PET-MAD-S 1.6 (machine-learned potential) gives BaCaZr2O6 (P4/mmm) (at 5 GPa) a cell volume per atom of 14 Å³/atom.
PET-OMat-S (machine-learned potential) predicts that Cd5S3Se3Zn (P3m1) (+0.5% biaxial strain in the (0001) plane) has a cell volume per atom of 27 Å³/atom.
PBEsol predicts that Ge4MoV (P2_1/m) (-1% uniaxial strain along [100]) has a cell volume per atom of 15 Å³/atom.
PET-OMat-S (machine-learned potential) predicts that GeNi2Pt2Si3 (Pm) (-2% biaxial strain in the (010) plane) has a cell volume per atom of 14 Å³/atom.
PBE gives PdSi (I-4m2) a cell volume per atom of 16 Å³/atom. When PdSi (Pnma) is measured, the volume is 14.65 Å³/atom (diffraction).
r2SCAN predicts that Cu4RbTe3 (P4/mmm) (+4.5% biaxial strain in the (001) plane) has a cell volume per atom of 25 Å³/atom.
PBE gives CsKPtF6 (F-43m) a cell volume per atom of 20 Å³/atom.
PBEsol predicts that InN5Sc3Y (Imm2) (at 15 GPa) has a cell volume per atom of 11 Å³/atom.
PBEsol predicts that La2YTaO7 (Cmmm) (at 5 GPa) has a cell volume per atom of 14 Å³/atom.
PBE+D3 gives Bi2Ga4PSb (I-42m) a cell volume per atom of 28 Å³/atom.
rigid-ion Morse (force field) predicts that O8Si3Ti (P3m1) (+1.2% uniaxial strain along [1-100]) has a cell volume per atom of 19 Å³/atom.
rigid-ion Morse (force field) predicts that O2Sn (P4_2/nmc) (at 2 GPa) has a cell volume per atom of 12 Å³/atom. Experiment gives O2Sn (P42/mnm) at ambient pressure a volume of 11.97 Å³/atom (diffraction).
SevenNet-0 (machine-learned potential) gives GeHf2O8Zr (Cm) a cell volume per atom of 14 Å³/atom.
rigid-ion Morse (force field) gives rutile GeO2 (P4_2/mnm) (+1.5% uniaxial strain along [001]) a cell volume per atom of 9 Å³/atom. In experiments on unstrained GeO2 (P42/mnm), the volume is 9.23 Å³/atom (diffraction).
PET-MAD-S 1.6 (machine-learned potential) gives GaP (Pa-3) a cell volume per atom of 19 Å³/atom. Measurements on GaP (F-43m) find a volume of 20.24 Å³/atom (diffraction).
PBEsol predicts that Sn3HgSe4 (R-3m) has a cell volume per atom of 25 Å³/atom.